DFT results

Compound, Space group, Case, Functional, Remark, Highest zone-center phonon [cm⁻¹], expt.
Pd2CuSn4, R-3m, +0.8% biaxial strain in the (10-10) plane, MACE-MPA-0 (machine-learned potential), without LO-TO splitting, 187, -
Sr2TaO4, I4/mmm, at 2 GPa, HSE12, without LO-TO splitting, 655, -
CuS, P6_3mc, -1.2% biaxial strain in the (0001) plane, r2SCAN, without LO-TO splitting, 331, "CuS (P63/mmc): highest zone-centre phonon = 475 cm⁻¹ (film, Raman spectroscopy)"
Al4CO4, Cmc2_1, +2% uniaxial strain along [010], PBEsol, without LO-TO splitting, 884, -
LuBrI2, P21/m, -, r2SCAN, without LO-TO splitting, 163, -
Na3Ag3Sb2, R-3m, +1% uniaxial strain along [0001], HSE06, without LO-TO splitting, 214, -
chalcopyrite AgInTe2, -, -, HSE06, without LO-TO splitting, 165, highest zone-centre phonon = 168 cm⁻¹ (far-infrared reflectivity)
LaTaO4, I4_1/a, -, r2SCAN, without LO-TO splitting, 827, "LaTaO4 (P21/c): highest zone-centre phonon = 832 cm⁻¹ (polycrystal, 97.5% dense, infrared reflectivity fit)"
In2AlAsSb2, I-4m2, -, PBEsol, without LO-TO splitting, 316, -
LaBiAl2O6, Imm2, +3% uniaxial strain along [100], r2SCAN, without LO-TO splitting, 753, -
CaCu2Se2, P-3m1, -, PBEsol, without LO-TO splitting, 217, -
La4Si3GeO14, Pm, -, r2SCAN, without LO-TO splitting, 1006, -
NiSn2, Fm-3m, -, HSE06, without LO-TO splitting, 167, -
Hf2CrIn, P4/mmm, +1.6% uniaxial strain along [100], HSE06, without LO-TO splitting, 237, -
MnRh2Ga, Fm-3m, -0.75% uniaxial strain along [001], MACE-MPA-0 (machine-learned potential), without LO-TO splitting, 209, -
Nb2W2TiC5, P3m1, -, PBEsol, without LO-TO splitting, 723, -
HfZrV2Si2, I4mm, on the lattice of HfZrNb2Si2, r2SCAN, without LO-TO splitting, 327, -
Ir6Zn3ZrAl2, Immm, +0.75% biaxial strain in the (100) plane, r2SCAN, without LO-TO splitting, 317, -
Ga7P5As2, R3m, -, SevenNet-l3i5+D3(BJ) (machine-learned potential), without LO-TO splitting, 354, -
H2InBr5, P1, -, r2SCAN+D3(BJ), without LO-TO splitting, 2385, -
MgBeZn2S4, P3m1, -, LC-ωPBE, without LO-TO splitting, 621, -
TaNiSi, F-43m, +1% biaxial strain in the (001) plane, r2SCAN, without LO-TO splitting, 312, -
LaIBr2, Cmc21, -1% uniaxial strain along [100], r2SCAN+D3(BJ), without LO-TO splitting, 169, -
ZrV4W, F-43m, at 3 GPa, r2SCAN, without LO-TO splitting, 347, -
HfPt2S4Se2, P-3m1, -, r2SCAN+rVV10, without LO-TO splitting, 333, -
LiNbSeO6, R3, -, PBEsol, doubtful: two programs disagree under PBEsol; without LO-TO splitting, 858, -
Cd3Hg2Se5, I-4m2, -2% uniaxial strain along [100], r2SCAN, without LO-TO splitting, 194, -
Ga4AlN2As3, R3m, on the lattice of Ga4AlN2P3, PET-MAD-S 1.6 (machine-learned potential), without LO-TO splitting, 760, -
NaSbS, P21/m, -, PBEsol, without LO-TO splitting, 365, -
Al4P3As, R3m, at 2 GPa, r2SCAN, without LO-TO splitting, 477, -
L12 Pt3Pb, Pm-3m, -, PBEsol, without LO-TO splitting, 157, -
CsKWO2F4, Cm, "+3% biaxial strain in the (001) plane, other dimensions held", r2SCAN, without LO-TO splitting, 885, -